First-principles data

* CoGeNi<sub>2</sub>PtSi [P4mm, no. 99]: PBEsol electronic density of states near the Fermi level (within about 0.4 eV) 0.708 states/eV per atom, ω<sub>max</sub>(Γ) of the simulation cell 397.3 1/cm
* GeNi<sub>2</sub>PdPtSi [P4mm, no. 99]: r²SCAN electronic density of states near the Fermi level (within about 0.4 eV) 0.201 states/eV per atom
* AuBi<sub>3</sub>Cu<sub>2</sub>Mg<sub>6</sub> [Immm, no. 71]: HSE06 (remark: doubtful) electronic density of states near the Fermi level (within about 0.4 eV) 0.312 states/eV per atom
* Nb<sub>2</sub>Ta<sub>3</sub>W [Cmmm, no. 65]: HSE06 electronic density of states near the Fermi level (within about 0.4 eV) 0.970 states/eV per atom, ω<sub>max</sub>(Γ) of the simulation cell 204.4 1/cm, alloy formation enthalpy from the Cmmm parent compounds Nb<sub>5</sub>W and Ta<sub>5</sub>W -1.571 meV/atom
* CrB-type GeY: r²SCAN electronic density of states near the Fermi level (within about 0.4 eV) 0.472 states/eV per atom, ω<sub>max</sub>(Γ) of the simulation cell 207.5 1/cm
* GaMn<sub>6</sub>Si<sub>3</sub>Sn<sub>2</sub> [Cmmm, no. 65], at 8 GPa: r²SCAN electronic density of states near the Fermi level (within about 0.4 eV) 0.770 states/eV per atom, spin polarization P close to the Fermi level -43.25 %, largest atomic spin magnetic moment 1.896 μ_B
* NiPt [C2/m, no. 12]: AM05 electronic density of states near the Fermi level (within about 0.4 eV) 1.475 states/eV per atom, spin polarization P close to the Fermi level -54.01 %, largest atomic spin magnetic moment 0.795 μ_B [observed: Ni0.5Pt0.5 (alloy, Fm-3m): ordered moment 0.28 μB (for Ni, magnetic diffuse neutron scattering)]
* FeHfS<sub>2</sub> [P-31m, no. 162]: PBEsol (remark: not the ground state) electronic density of states near the Fermi level (within about 0.4 eV) 0.707 states/eV per atom, spin polarization P close to the Fermi level -38.37 %, ω<sub>max</sub>(Γ) of the simulation cell 400.1 1/cm, largest atomic spin magnetic moment 2.691 μ_B
* Pb<sub>2</sub>SSe<sub>3</sub> [R-3m, no. 166]: r²SCAN electronic density of states near the Fermi level (within about 0.4 eV) 0.577 states/eV per atom, ω<sub>max</sub>(Γ) of the simulation cell 243.3 1/cm, alloy formation enthalpy from the Fd-3m parent compounds PbS<sub>2</sub> and PbSe<sub>2</sub> 0.773 meV/atom
* Te<sub>3</sub>Ti [P2<sub>1</sub>/m, no. 11]: BEEF-vdW electronic density of states near the Fermi level (within about 0.4 eV) 0.402 states/eV per atom
* CoGe<sub>2</sub> [Cmce, no. 64], +3% biaxial strain in the (100) plane, other dimensions held: vdW-DF3-opt2 electronic density of states near the Fermi level (within about 0.4 eV) 0.546 states/eV per atom
* P<sub>4</sub>Ru<sub>6</sub>Sc [P-6m2, no. 187]: HSE06 electronic density of states near the Fermi level (within about 0.4 eV) 0.304 states/eV per atom